| crystal | space group | system | observed | functional | remark | result |
|---|---|---|---|---|---|---|
| Nb5SnGe2 | No. 69 | - | - | DFT-r2SCAN | - | lattice constant a 9.639 Å; lattice constant b 9.651 Å; lattice constant c 12.16 Å |
| Ba3Au4Al4 | I-42m | Eu substituting for Ba, 1 in 9 | - | DFT-PBEsol | - | lattice constant a 8.095 Å; lattice constant c 8.125 Å; mean distance from the doped site to its 8 nearest neighbours 3.267 Å; change in volume per atom -1.031 % |
| Sn3Ge5 | Fmm2 | - | - | DFT-r2SCAN | - | lattice constant a 8.495 Å; lattice constant b 8.519 Å; lattice constant c 12.06 Å |
| Y2RuAgC | No. 123 | - | - | DFT-r2SCAN | - | lattice constant a 4.989 Å; lattice constant c 3.873 Å |
| ordered Zr0.25Ti1.75C | No. 6 | - | - | DFT-r2SCAN | - | lattice constant a 5.209 Å; lattice constant b 6.228 Å; lattice constant c 5.388 Å |
| TiRhAl5 | No. 123 | Ni-for-Rh substitution, 1 in 4 | - | DFT-r2SCAN | - | lattice constant a 4.106 Å; lattice constant c 6.558 Å; mean distance from the doped site to its 8 nearest neighbours 2.434 Å; change in volume per atom -1.135 % |
| Nb3Si2 | No. 127 | Zn-for-Nb substitution (6-fold site), 1 in 18 | - | DFT-r2SCAN | - | lattice constant a 6.733 Å; lattice constant c 3.497 Å; mean distance from the doped site to its 6 nearest neighbours 2.631 Å; change in volume per atom -0.178 % |
| SrCu2GeSe4 | No. 40 | Ga-for-Ge substitution, 1 in 4 | - | DFT-r2SCAN | - | lattice constant a 10.69 Å; lattice constant b 10.88 Å; lattice constant c 6.583 Å; mean distance from the doped site to its 4 nearest neighbours 2.405 Å; change in volume per atom 0.013 % |
| Hf9In2Al | No. 123 | - | - | DFT-r2SCAN | - | lattice constant a 4.383 Å; lattice constant c 13.14 Å |
| Sr-åkermanite (Sr2MgSi2O7) | - | - | a = 8.01, c = 5.164 Å (powder X-ray diffraction) | DFT-HSE06 | - | lattice constant a 8.019 Å; lattice constant c 5.177 Å |
| HfTi4Mo3Si8 | No. 25 | In-for-Si substitution (site 2 of 4), 1 in 16 | - | DFT-PBEsol | - | lattice constant a 3.146 Å; lattice constant b 8.025 Å; lattice constant c 9.509 Å; mean distance from the doped site to its 12 nearest neighbours 2.878 Å; change in volume per atom 1.677 % |
| CaBi2TiO6 | No. 146 | Cd-for-Bi substitution (3-fold site), 1 in 6 | - | DFT-r2SCAN | - | lattice constant a 5.720 Å; lattice constant c 14.65 Å; mean distance from the doped site to its 3 nearest neighbours 2.329 Å; change in volume per atom -1.837 % |
| K2AgCuTe2 | No. 187 | - | - | DFT-r2SCAN | - | lattice constant a 4.637 Å; lattice constant c 9.812 Å |
| La6As2SbBi3 | No. 2 | P-for-Bi substitution (site 2 of 2), 1 in 9 | - | DFT-r2SCAN | - | lattice constant a 4.565 Å; lattice constant b 9.152 Å; lattice constant c 10.21 Å; mean distance from the doped site to its 6 nearest neighbours 3.152 Å; change in volume per atom -1.323 % |
| La3Pt2In3 | No. 189 | - | - | DFT-PBEsol | - | lattice constant a 7.782 Å; lattice constant c 3.885 Å |
| Mg2LaInSi | No. 107 | - | - | DFT-r2SCAN | - | lattice constant a 4.460 Å; lattice constant c 12.02 Å |
| CsCaI3 | No. 63 | Te-for-I substitution (5-fold site), 1 in 18 | - | DFT-HSE06 | - | lattice constant a 4.693 Å; lattice constant b 16.22 Å; lattice constant c 12.02 Å; mean distance from the doped site to its 2 nearest neighbours 3.173 Å; change in volume per atom 0.403 % |
| chalcopyrite CdSnAs2 | I-42d | Sb substituting for Sn, 1 in 8 | - | DFT-r2SCAN | doubtful: the k-mesh, or the interpolation on it, may be too coarse | lattice constant a 6.200 Å; lattice constant c 11.93 Å; change in volume per atom 0.674 % |
| MgPb3Sn2S6 | No. 156 | Ag-for-Pb substitution (site 1 of 3), 1 in 9 | - | DFT-r2SCAN | - | lattice constant a 4.031 Å; lattice constant c 20.41 Å; mean distance from the doped site to its 6 nearest neighbours 2.860 Å; change in volume per atom -2.224 % |
| SrMg2N2 | No. 99 | Cu-for-Mg substitution, 12.5% Cu | - | DFT-r2SCAN | - | lattice constant a 3.757 Å; lattice constant c 5.692 Å; mean distance from the doped site to its 4 nearest neighbours 2.231 Å; change in volume per atom -1.184 % |
| MgO2 | No. 205 | Sb-for-Mg substitution, 1 in 16 | - | DFT-r2SCAN | - | lattice constant a 4.890 Å; mean distance from the doped site to its 6 nearest neighbours 2.265 Å; change in volume per atom 3.489 % |
| Sc2Ti2Sn2O | No. 139 | - | - | DFT-r2SCAN | - | lattice constant a 4.152 Å; lattice constant c 14.92 Å |
| ordered Ge0.875Si0.125 | No. 11 | As-for-Si substitution, 1 in 6 | - | DFT-r2SCAN | - | lattice constant a 9.484 Å; lattice constant b 4.014 Å; lattice constant c 9.478 Å; mean distance from the doped site to its 4 nearest neighbours 2.489 Å; change in volume per atom 0.535 % |
| Ti6PdSn | No. 200 | W-for-Ti substitution, 1 in 24 | - | DFT-r2SCAN | - | lattice constant a 5.123 Å; mean distance from the doped site to its 14 nearest neighbours 2.954 Å; change in volume per atom -0.468 % |